compound; space group; system; theory; remark; cell volume per atom [Å^3/atom]; experiment
CmO2; Fm-3m, cubic; -; r2SCAN meta-GGA; -; 13; -
YAlCO; R-3m, rhombohedral; -; SevenNet-l3i5 (machine-learned potential); -; 14; -
NbMo; R-3m; -; DFT-LDA; -; 17; -
Ti4S4Se3Te; P3m1, trigonal; -; rev-vdW-DF2; -; 21; -
Mo2Cr3C2; C2/m, monoclinic; -; DFT (PBEsol); -; 10; -
3R-WS2; -; uniaxial [1-100] strain of +1.5%; GFN1-xTB (tight binding); doubtful: it relaxed to a cell whose proportions differ from the given one's by over 8%; 17; unstrained WS2 (R3m): volume 17.74 Å³/atom (diffraction)
tetragonal YC2; -; uniaxial [110] strain of -2%; DFT (PBEsol); -; 13; unstrained YC2 (I4/mmm): volume 13.95 Å³/atom (diffraction)
LiBGeO4; I-4; -; PET-MAD-S 1.6 (machine-learned potential); -; 10; volume 9.99 Å³/atom (diffraction)
MnCo2B4; Immm, orthorhombic; -; MACE-MPA-0 (machine-learned potential); -; 7; -
FeSe; P63/mmc; -; DFT (PBEsol); -; 15; volume 17.06 Å³/atom (diffraction)
SrCaMg4O6; C2/m, monoclinic; +1.5% (001) biaxial strain; rigid-ion Morse (force field); -; 12; -
CrFe5Zn2; I4/mmm, tetragonal; -; DFT (PBEsol); doubtful; 11; -
CTe2; Pa-3, cubic; under 2 GPa pressure; rVV10; -; 30; -
Ba2MnCrO6; Fm-3m, cubic; under 10 GPa pressure; PET-OMat-S (machine-learned potential); -; 12; -
Ir2CoPdSi2; P3m1, trigonal; -2% (0001) biaxial strain; DFT (PBEsol); -; 13; -
A15 Mo3Ge; -; under 6 GPa pressure; DFT-LDA; -; 14; -
Hf6CoGa2; P-62m, hexagonal; under 4 GPa pressure; DFT (PBEsol); -; 18; -
La2CuAu3Sn4; P-4m2, tetragonal; +1.6% (110) biaxial strain; DFT (PBEsol); -; 24; -
Ta2GaC MAX phase; -; -2% (0001) biaxial strain; DFT (PBEsol); -; 14; -
LaYCu2Si2; P-3m1, trigonal; -; DFT (PBEsol); -; 19; -
RhPtAgAl; F-43m; at 15 GPa; DFT-LDA; -; 14; -
Cs3SbO4; Imm2, orthorhombic; -; BEEF-vdW; -; 28; -
Hf2CAs; P63/mmc, hexagonal; +1% (0001) biaxial strain; r2SCAN meta-GGA; -; 16; -
NpAl3; Pm-3m, cubic; -; HSE06 hybrid DFT; -; 19; -
NiCu5Al4; P3m1, trigonal; -; DFT (PBEsol); -; 13; -
SiO2; P212121, orthorhombic; -0.5% (001) biaxial strain; non-SCC DFTB (tight binding); -; 13; unstrained SiO2 (P212121): volume 15.57 Å³/atom (diffraction)
Ti2Pd2InSb; Ama2, orthorhombic; under 2.5 GPa pressure; DFT (PBEsol); -; 19; -
TiCo4Pt; F-43m, cubic; -1.5% (111) biaxial strain; SevenNet-l3i5 (machine-learned potential); -; 12; -
W2Ru5Ni; Amm2, orthorhombic; +1% (001) biaxial strain; PET-MAD-S 1.6 (machine-learned potential); -; 14; -
C18H15BrF3NO; P1, triclinic; -; rVV10; doubtful: the cell isn't fully relaxed; 10; volume 10.73 Å³/atom (233 K, diffraction)
MnFe4Co2Pd; I4/mmm, tetragonal; -; MACE-MPA-0 (machine-learned potential); -; 12; -
SrCaAg2AsP; P-3m1, trigonal; +3% (0001) biaxial strain; DFT (PBEsol); -; 23; -